Simulation summary

CuCoAl2 (P4/mmm)
functional: DFT-LDA
mass density: 6.244 g/cm3
⟨dNN⟩: 2.455 Å
a-axis length: 2.818 Å
c-axis length: 5.907 Å
mean bond length between the Cu site and its 8 nearest neighbours: 2.534 Å

MnCoB2 (Amm2, orthorhombic)
functional: DFT (PBE)
mass density: 6.974 g/cm3
⟨dNN⟩: 1.972 Å
a-axis length: 2.983 Å
length of lattice vector b: 2.931 Å
c-axis length: 7.380 Å
mean bond length between the Mn site and its 7 nearest neighbours: 2.149 Å

Sb2RuCoO6 (P4mm, tetragonal)
functional: rev-vdW-DF2
mass density: 6.453 g/cm3
⟨dNN⟩: 1.989 Å
a-axis length: 3.747 Å
c-axis length: 9.153 Å
mean bond length between the Ru site and its 6 nearest neighbours: 2.024 Å

Hf2ZrSnO8 (Pmm2, orthorhombic)
functional: DFT (PBEsol)
mass density: 8.623 g/cm3
⟨dNN⟩: 2.051 Å
a-axis length: 3.568 Å
length of lattice vector b: 3.574 Å
c-axis length: 10.49 Å
mean bond length between the Sn site and its 4 nearest neighbours: 2.056 Å

PbSi2C2Sn (P3m1, trigonal)
functional: DFT (PBEsol)
mass density: 6.807 g/cm3
⟨dNN⟩: 2.107 Å
a-axis length: 3.139 Å
c-axis length: 11.61 Å
average distance from the Pb site to its first coordination shell: 2.789 Å

MoWS2Se2 (P-6m2, hexagonal)
functional: PBE+D3(BJ)
mass density: 7.491 g/cm3
⟨dNN⟩: 2.468 Å
a-axis length: 3.211 Å
c-axis length: 12.46 Å
mean bond length between the Mo site and its 6 nearest neighbours: 2.515 Å

tin monosulfide (SnS) (F-43m, cubic)
functional: DFT (PBEsol)
mass density: 3.802 g/cm3
⟨dNN⟩: 2.776 Å
a-axis length: 6.410 Å
shortest Sn nearest-neighbor distance: 2.776 Å
experiment: SnS (Pnma): density 5.08 g/cm³ (288 to 298 K)

lead telluride (PbTe) (P63/mmc, hexagonal)
functional: DFT-LDA
mass density: 6.887 g/cm3
⟨dNN⟩: 3.107 Å
a-axis length: 5.382 Å
c-axis length: 6.436 Å
mean bond length between the Pb site and its 4 nearest neighbours: 3.135 Å
experiment: PbTe (Fm-3m): density 8.2379 g/cm³ (single crystal, 303.2 K)

AuAg (P63/mmc, hexagonal)
functional: DFT (PBE)
mass density: 11.87 g/cm3
⟨dNN⟩: 2.774 Å
a-axis length: 4.237 Å
c-axis length: 5.488 Å
mean bond length between the Ag site and its 6 nearest neighbours: 2.805 Å

SiC4 (R3m)
functional: DFT (PBE)
mass density: 3.322 g/cm3
⟨dNN⟩: 1.618 Å
a-axis length: 2.777 Å
c-axis length: 34.18 Å
mean bond length between the Si site and its 4 nearest neighbours: 1.796 Å

YAl2N3 (Cmcm)
functional: DFT (PBE)
mass density: 4.640 g/cm3
⟨dNN⟩: 1.996 Å
a-axis length: 4.595 Å
length of lattice vector b: 12.58 Å
c-axis length: 4.579 Å
mean bond length between the Al site and its 6 nearest neighbours: 2.200 Å

GaAlP2 (P3m1, trigonal)
functional: DFT (PBEsol)
mass density: 3.247 g/cm3
⟨dNN⟩: 2.359 Å
a-axis length: 3.847 Å
c-axis length: 12.66 Å
mean bond length between the P site and its 4 nearest neighbours: 2.362 Å

thallium iodide (TlI) (F-43m, cubic)
functional: r²SCAN+rVV10
mass density: 4.628 g/cm3
⟨dNN⟩: 3.380 Å
a-axis length: 7.805 Å
shortest Tl nearest-neighbor distance: 3.380 Å
experiment: TlI (Cmcm): density 7.09 g/cm³ (288 to 298 K)

HfSiN2O (Cc)
functional: DFT (PBEsol)
mass density: 5.510 g/cm3
⟨dNN⟩: 1.725 Å
a-axis length: 10.05 Å
length of lattice vector b: 5.630 Å
c-axis length: 5.342 Å
lattice angle β of the conventional cell: 91.41 degrees

Ba2LaTaO6 (R-3)
functional: DFT (PBE)
mass density: 6.921 g/cm3
⟨dNN⟩: 2.203 Å
a-axis length: 6.200 Å
c-axis length: 14.93 Å
mean bond length between the La site and its 6 nearest neighbours: 2.401 Å

NaGaSSe (R3m)
functional: PBE+D3(BJ)
mass density: 3.595 g/cm3
⟨dNN⟩: 2.605 Å
a-axis length: 3.504 Å
c-axis length: 26.55 Å
mean bond length between the Na site and its 4 nearest neighbours: 2.891 Å

MnZrO3 (R-3)
functional: r2SCAN meta-GGA
mass density: 5.265 g/cm3
⟨dNN⟩: 2.061 Å
a-axis length: 5.430 Å
c-axis length: 14.39 Å
mean bond length between the Zr site and its 6 nearest neighbours: 2.118 Å

Mg4SeTe3 (Pm)
functional: DFT (PBEsol)
mass density: 3.694 g/cm3
⟨dNN⟩: 2.682 Å
a-axis length: 7.246 Å
length of lattice vector b: 4.472 Å
c-axis length: 7.756 Å
lattice angle β of the conventional cell: 90.04 degrees

Pb2TiRuO6 (I4/m)
functional: DFT (PBE)
mass density: 8.727 g/cm3
⟨dNN⟩: 2.126 Å
a-axis length: 5.608 Å
c-axis length: 7.979 Å
mean bond length between the Pb site and its 12 nearest neighbours: 2.812 Å

CuZn2CdO4 (Pm, monoclinic)
functional: DFT (PBEsol)
mass density: 6.057 g/cm3
⟨dNN⟩: 1.984 Å
a-axis length: 5.306 Å
length of lattice vector b: 3.287 Å
c-axis length: 5.827 Å
lattice angle β of the conventional cell: 90.22 degrees

TiHfO4 (F-43m, cubic), +1% biaxial strain in the (001) plane
functional: DFT (PBEsol)
mass density: 2.997 g/cm3
⟨dNN⟩: 1.827 Å
shortest Hf–X distance (X in the first shell): 1.933 Å
distance from hafnium to the furthest atom in its first coordination sphere: 1.933 Å
strain perpendicular to the (001) plane: -1.590 %
experiment: unstrained TiHfO4 (Pbcn): density 7.21 g/cm³

InSc2N3 (Immm, orthorhombic)
functional: DFT (PBE)
mass density: 5.667 g/cm3
⟨dNN⟩: 2.248 Å
a-axis length: 3.253 Å
length of lattice vector b: 4.588 Å
c-axis length: 9.687 Å
mean bond length between the In site and its 6 nearest neighbours: 2.336 Å

orthorhombic lanthanum yttrium oxide (Pnma, orthorhombic)
functional: DFT (PBEsol)
mass density: 6.132 g/cm3
⟨dNN⟩: 2.261 Å
a-axis length: 6.041 Å
length of lattice vector b: 8.468 Å
c-axis length: 5.840 Å
mean bond length between the Y site and its 6 nearest neighbours: 2.250 Å
experiment: a = 6.086, b = 8.511, c = 5.89 Å (powder, diffraction, on the paper's own axes)

CdHgTe2 (P3m1, trigonal), P3m1 order with 12% unlike pairs
functional: DFT (PBE)
mass density: 6.439 g/cm3
⟨dNN⟩: 2.875 Å
a-axis length: 4.690 Å
c-axis length: 30.77 Å

α-PbO2-type titanium dioxide
functional: DFT (PBEsol)
mass density: 4.374 g/cm3
⟨dNN⟩: 1.866 Å
a-axis length: 4.534 Å
length of lattice vector b: 5.488 Å
c-axis length: 4.875 Å
mean bond length between the Ti site and its 6 nearest neighbours: 1.964 Å
experiment: density 4.33 g/cm³ (columbite TiO2-II), a = 4.531, b = 5.501, c = 4.906 Å (powder, on the paper's own axes)

vacancy-ordered double perovskite Cs2SnCl6 (Fm-3m), +2.4% biaxial strain in the (001) plane
functional: r2SCAN meta-GGA
mass density: 3.360 g/cm3
⟨dNN⟩: 2.735 Å
shortest Cs–X distance (X in the first shell): 3.716 Å
distance from cesium to the furthest atom in its first coordination sphere: 3.797 Å
strain perpendicular to the (001) plane: -2.254 %

Cs2TlAuBr6 (Fm-3m, cubic)
functional: DFT (PBE)
mass density: 5.217 g/cm3
⟨dNN⟩: 3.000 Å
a-axis length: 11.34 Å
mean bond length between the Au site and its 6 nearest neighbours: 2.717 Å

CrWB4 (P-6m2)
functional: DFT (PBE)
mass density: 9.020 g/cm3
⟨dNN⟩: 1.900 Å
a-axis length: 2.972 Å
c-axis length: 13.43 Å
mean bond length between the Cr site and its 10 nearest neighbours: 2.215 Å

lead(II) oxide (PbO) (P63mc, hexagonal)
functional: rev-vdW-DF2
mass density: 8.576 g/cm3
⟨dNN⟩: 2.362 Å
a-axis length: 4.203 Å
c-axis length: 5.650 Å
shortest Pb nearest-neighbor distance: 2.362 Å
experiment: PbO (phase not stated): density 9.53 g/cm³

MgZnO2 (R3m, rhombohedral)
functional: DFT (PBEsol)
mass density: 4.259 g/cm3
⟨dNN⟩: 1.970 Å
a-axis length: 3.235 Å
c-axis length: 15.71 Å
mean bond length between the O site and its 4 nearest neighbours: 1.975 Å

Ba2TiSnO6 (P4/mmm)
functional: DFT (PBEsol)
mass density: 6.659 g/cm3
⟨dNN⟩: 2.166 Å
a-axis length: 4.068 Å
average distance from the Ba site to its first coordination shell: 2.864 Å

VNiGe2Si2 (F222, orthorhombic)
functional: DFT (PBE)
mass density: 6.182 g/cm3
⟨dNN⟩: 2.639 Å
a-axis length: 4.571 Å
length of lattice vector b: 7.990 Å
c-axis length: 9.150 Å
mean bond length between the V site and its 10 nearest neighbours: 2.647 Å